Calculated properties

| Compound | Symmetry | Functional | Result | experiment |
|---|---|---|---|---|
| HfSn3O8 | C2/m | DFT-PBEsol | density 7.486 g/cm³; mean distance to the nearest neighbour 2.062 Å; lattice constant a 9.563 Å; lattice constant b 6.427 Å; lattice constant c 4.783 Å; β of the conventional cell 90.17 ° | - |
| SrPbHfTiO₆ | I4̄ | DFT-PBEsol | density 8.038 g/cm³; mean distance to the nearest neighbour 2.102 Å; lattice constant a 5.620 Å; lattice constant c 8.072 Å; mean distance from Sr to its 12 nearest neighbours 2.831 Å; mean distance from Pb to its 12 nearest neighbours 2.833 Å | - |
| BaCu₂O₂ | I4₁/amd | DFT-r2SCAN | density 5.970 g/cm³; mean distance to the nearest neighbour 1.992 Å; lattice constant a 5.726 Å; lattice constant c 10.06 Å; mean distance from Ba to its 2 nearest neighbours 2.626 Å | a = 5.722, c = 10.064 Å (diffraction) |
| LiGaSe₂ | Cm | DFT-PBEsol | density 4.212 g/cm³; mean distance to the nearest neighbour 2.384 Å; mean distance from Se to its 4 nearest neighbours 2.473 Å | LiGaSe2 (Pna21): density = 4.24 g/cm³ (single crystal, calculated from X-ray cell) |
| MgZn3CdO5 | Cm | DFT-PBEsol | density 5.437 g/cm³; mean distance to the nearest neighbour 1.991 Å; lattice constant a 10.92 Å; lattice constant b 3.287 Å; lattice constant c 8.080 Å; β of the conventional cell 119.6 ° | - |
| CoNi₃Si₄ | Pm | DFT-PBEsol | density 6.154 g/cm³; mean distance to the nearest neighbour 2.257 Å; lattice constant a 5.105 Å; lattice constant b 3.276 Å; lattice constant c 11.21 Å; β of the conventional cell 90.03 ° | - |
| Ga₃Al₃As₄P₂ | P1 | DFT-r2SCAN | density 4.103 g/cm³; mean distance to the nearest neighbour 2.399 Å; lattice constant a 6.861 Å; lattice constant b 6.862 Å; lattice constant c 6.862 Å; mean distance from As to its 4 nearest neighbours 2.451 Å | - |
| In2Ga3AlSbAs5 | Cm | DFT-PBEsol | density 5.238 g/cm³; mean distance to the nearest neighbour 2.507 Å; lattice constant a 15.47 Å; lattice constant b 4.140 Å; lattice constant c 9.917 Å; β of the conventional cell 106.1 ° | - |
| InAlS₃ | Cm | DFT-PBEsol | density 3.826 g/cm³; mean distance to the nearest neighbour 2.378 Å; lattice constant a 15.56 Å; lattice constant b 3.734 Å; lattice constant c 7.281 Å; β of the conventional cell 102.5 ° | - |
| In₃Ga₃As₅P | Cm | DFT-PBEsol | density 5.313 g/cm³; mean distance to the nearest neighbour 2.486 Å; lattice constant a 7.145 Å; lattice constant b 12.38 Å; lattice constant c 7.184 Å; β of the conventional cell 109.3 ° | - |
| ordered YInAl₀.₅Ga₁.₅O₆ | R3 | DFT-PBEsol | density 6.099 g/cm³; mean distance to the nearest neighbour 2.018 Å; lattice constant a 5.331 Å; lattice constant c 27.73 Å; mean distance from Ga to its 6 nearest neighbours 2.036 Å; mean distance from Al to its 6 nearest neighbours 1.961 Å | - |
| SnHfSi₂O₈ | Imm2 | DFT-PBE | density 6.394 g/cm³; mean distance to the nearest neighbour 1.822 Å; lattice constant a 6.430 Å; lattice constant b 6.502 Å; lattice constant c 5.980 Å; mean distance from Si to its 4 nearest neighbours 1.786 Å | - |
| In2Al2GaAs4Sb | Cm | DFT-r2SCAN | density 4.907 g/cm³; mean distance to the nearest neighbour 2.509 Å; lattice constant a 13.89 Å; lattice constant b 4.204 Å; lattice constant c 10.29 Å; β of the conventional cell 119.3 ° | - |
| YScIn₂AlN₅ | Imm2 | DFT-PBE | density 6.240 g/cm³; mean distance to the nearest neighbour 2.231 Å; lattice constant a 3.236 Å; lattice constant b 4.683 Å; lattice constant c 16.17 Å; mean distance from Sc to its 6 nearest neighbours 2.268 Å | - |
| Ag₅PS₄ | Cmc2₁ | DFT-r2SCAN | density 5.686 g/cm³; mean distance to the nearest neighbour 2.362 Å; lattice constant a 7.552 Å; lattice constant b 11.97 Å; lattice constant c 9.025 Å; mean distance from P to its 3 nearest neighbours 2.148 Å | - |
| ordered MgSn₀.₅Si₀.₅N₂ | Pc | DFT-PBEsol | density 4.271 g/cm³; mean distance to the nearest neighbour 1.869 Å; lattice constant a 5.248 Å; lattice constant b 5.604 Å; lattice constant c 8.454 Å; β of the conventional cell 128.2 ° | - |
| Ag₄BC₃ | P6̄m2 | DFT-r2SCAN | density 7.195 g/cm³; mean distance to the nearest neighbour 2.025 Å; lattice constant a 4.828 Å; lattice constant c 5.469 Å; mean distance from B to its 2 nearest neighbours 1.433 Å; mean distance from C to its 2 nearest neighbours 1.345 Å | - |
| CaZnCu₄ | Cmmm | DFT-PBEsol | density 6.650 g/cm³; mean distance to the nearest neighbour 2.561 Å; lattice constant a 5.052 Å; lattice constant b 8.793 Å; lattice constant c 4.043 Å; mean distance from Zn to its 6 nearest neighbours 2.519 Å | - |
| NaBiSO | I4₁md | DFT-r2SCAN | density 6.086 g/cm³; mean distance to the nearest neighbour 2.406 Å; lattice constant a 5.372 Å; lattice constant c 10.59 Å; mean distance from S to its 6 nearest neighbours 2.778 Å; mean distance from O to its 6 nearest neighbours 2.592 Å | - |
| GeSc₂SeTeS₂ | Imm2 | DFT-PBEsol | density 4.538 g/cm³; mean distance to the nearest neighbour 2.578 Å; lattice constant a 5.284 Å; lattice constant b 5.519 Å; lattice constant c 10.87 Å; mean distance from Te to its 4 nearest neighbours 2.832 Å | - |
| BiSb₃I₁₂ | R3 | PBE+D3(BJ) | density 5.331 g/cm³; mean distance to the nearest neighbour 3.030 Å; lattice constant a 7.425 Å; lattice constant c 41.05 Å; mean distance from Bi to its 6 nearest neighbours 3.091 Å; mean distance from Sb to its 6 nearest neighbours 3.036 Å | - |
| Sc₂AlGaSiO₈ | Cm | DFT-PBEsol | density 4.216 g/cm³; mean distance to the nearest neighbour 1.865 Å; lattice constant a 11.48 Å; lattice constant b 2.922 Å; lattice constant c 9.663 Å; β of the conventional cell 123.6 ° | - |
| ScInGaN₃ | Cm | DFT-PBEsol | density 5.528 g/cm³; mean distance to the nearest neighbour 2.029 Å; lattice constant a 17.85 Å; lattice constant b 3.403 Å; lattice constant c 5.371 Å; β of the conventional cell 90.14 ° | - |
| Mg2SiGeO6 | Cm | DFT-PBEsol | density 3.886 g/cm³; mean distance to the nearest neighbour 1.754 Å; lattice constant a 12.63 Å; lattice constant b 2.966 Å; lattice constant c 5.697 Å; β of the conventional cell 100.9 ° | - |
| ordered In₀.₅GaAl₁.₅PN₂ | Cm | DFT-PBEsol | density 4.369 g/cm³; mean distance to the nearest neighbour 2.021 Å; lattice constant a 17.80 Å; lattice constant b 3.444 Å; lattice constant c 5.918 Å; β of the conventional cell 108.2 ° | - |
| ordered Zn₀.₂₅Hg₀.₇₅S | P4̄3m | DFT-PBEsol | density 6.942 g/cm³; mean distance to the nearest neighbour 2.416 Å; lattice constant a 5.751 Å; mean distance from Hg to its 4 nearest neighbours 2.545 Å; mean distance from Zn to its 4 nearest neighbours 2.339 Å | - |
| ScB₅N₆ | Amm2 | PBE+D3(BJ) | density 2.697 g/cm³; mean distance to the nearest neighbour 1.508 Å; mean distance from Sc to its 3 nearest neighbours 1.952 Å | - |
| FeNi₂Pt | P4/mmm | DFT-PBEsol | density 12.80 g/cm³; mean distance to the nearest neighbour 2.564 Å; mean distance from Ni to its 12 nearest neighbours 2.566 Å; mean distance from Pt to its 12 nearest neighbours 2.566 Å | - |
| PtCoNi₂Al₄ | P4mm | DFT-PBE | density 7.863 g/cm³; mean distance to the nearest neighbour 2.518 Å; lattice constant a 2.914 Å; lattice constant c 11.92 Å; mean distance from Ni to its 8 nearest neighbours 2.511 Å; mean distance from Co to its 8 nearest neighbours 2.485 Å | - |
| ordered Na₀.₂₅Li₀.₇₅Cl | Pm3̄m | DFT-r2SCAN | density 2.130 g/cm³; mean distance to the nearest neighbour 2.625 Å; lattice constant a 5.250 Å; mean distance from Na to its 6 nearest neighbours 2.625 Å; mean distance from Li to its 6 nearest neighbours 2.625 Å | - |
| ordered Sn₀.₂₅Ge₀.₂₅Si₀.₅O₂ | P1 | DFT-r2SCAN | density 3.114 g/cm³; mean distance to the nearest neighbour 1.685 Å; lattice constant a 5.125 Å; lattice constant b 5.205 Å; lattice constant c 9.077 Å; mean distance from Ge to its 4 nearest neighbours 1.747 Å | - |
| ordered SrSe₀.₅S₀.₅ | P4/mmm | DFT-PBE | density 4.017 g/cm³; mean distance to the nearest neighbour 3.093 Å; mean distance from S to its 6 nearest neighbours 3.093 Å; mean distance from Se to its 6 nearest neighbours 3.093 Å | - |